r2SCAN+rVV10 gives Bi1 Ca6 Cl1 F10 S2 (space group I4mm, #107) a volume of 15.9 Å³ per atom.

r2SCAN+rVV10 predicts that As2 Cd1 Si1 (space group P-42c, #112) has a volume of 23.7 Å³ per atom.

r2SCAN predicts that ordered K0.5Na0.5TaSi2O7 (space group Pc, #7) has a volume of 13.8 Å³ per atom.

r2SCANh gives S2 Te1 Zn3 (space group Cc, #9) a volume of 22.3 Å³ per atom.

r2SCAN gives Fe6 Ge4 Tb1 (space group R-3m, #166) a volume of 14.2 Å³ per atom.

r2SCAN predicts that As2 Cd1 Zn2 (space group I41/acd, #142) has a volume of 22.0 Å³ per atom.

PBEsol gives Al6 Ni1 Pt2 (space group P-3m1, #164) a volume of 16.4 Å³ per atom.

r2SCAN+rVV10 gives Be8 Sn1 Te10 (space group P2221, #17) a volume of 24.5 Å³ per atom.

r2SCAN predicts that Ba1 Cs3 Sb1 Te3 Zr1 (space group P21/c, #14) has a volume of 50.7 Å³ per atom.

r2SCAN+rVV10 gives LaY3Rh3PtSbTe3 (space group Amm2) a volume of 23.6 Å³ per atom.

r2SCAN+rVV10 gives As1 Hg1 P3 (space group P3m1, #156) a volume of 23.3 Å³ per atom.

r2SCAN predicts that Au7 Rb3 (space group Cmmm, #65) has a volume of 27.6 Å³ per atom. As measured, it has a volume of 26.86 Å³/atom (diffraction).

r2SCAN predicts that Bi5 Mo1 O18 Ti3 Y1 (space group P1, #1) has a volume of 12.9 Å³ per atom.

r2SCAN+rVV10 gives Nb5 Sb2 Si1 (space group Cmcm, #63) a volume of 18.4 Å³ per atom.

r2SCAN+rVV10 predicts that Al2 Pb1 Te4 (space group Cccm, #66) has a volume of 32.3 Å³ per atom.

r2SCAN+rVV10 gives half-Heusler LuPtBi (space group F-43m) a volume of 23.9 Å³ per atom.

r2SCAN+U predicts that Mg1 Ni1 O2 (space group I41/amd, #141) has a volume of 9.2 Å³ per atom.

r2SCAN+rVV10 predicts that Hg2SiSe4 (space group I-4) has a volume of 25.8 Å³ per atom.

r2SCAN+rVV10 predicts that P1 Pt1 Sc1 (space group F-43m, #216) has a volume of 17.9 Å³ per atom.

PBEsol predicts that Fe2RuTe6 (space group P-31m) has a volume of 21.2 Å³ per atom.

r2SCAN predicts that Cl1 S13 Zr8 (space group R3, #146) has a volume of 22.3 Å³ per atom.

r2SCAN+rVV10 gives Al2 Mg1 Te4 (space group P-42m, #111) a volume of 32.0 Å³ per atom.

r2SCAN+rVV10 gives ordered Mg0.5Zn0.5Te (space group R3m, #160) a volume of 30.7 Å³ per atom.

HSE06 predicts that O11 Te1 Zr4 (space group P-1, #2) has a volume of 14.9 Å³ per atom.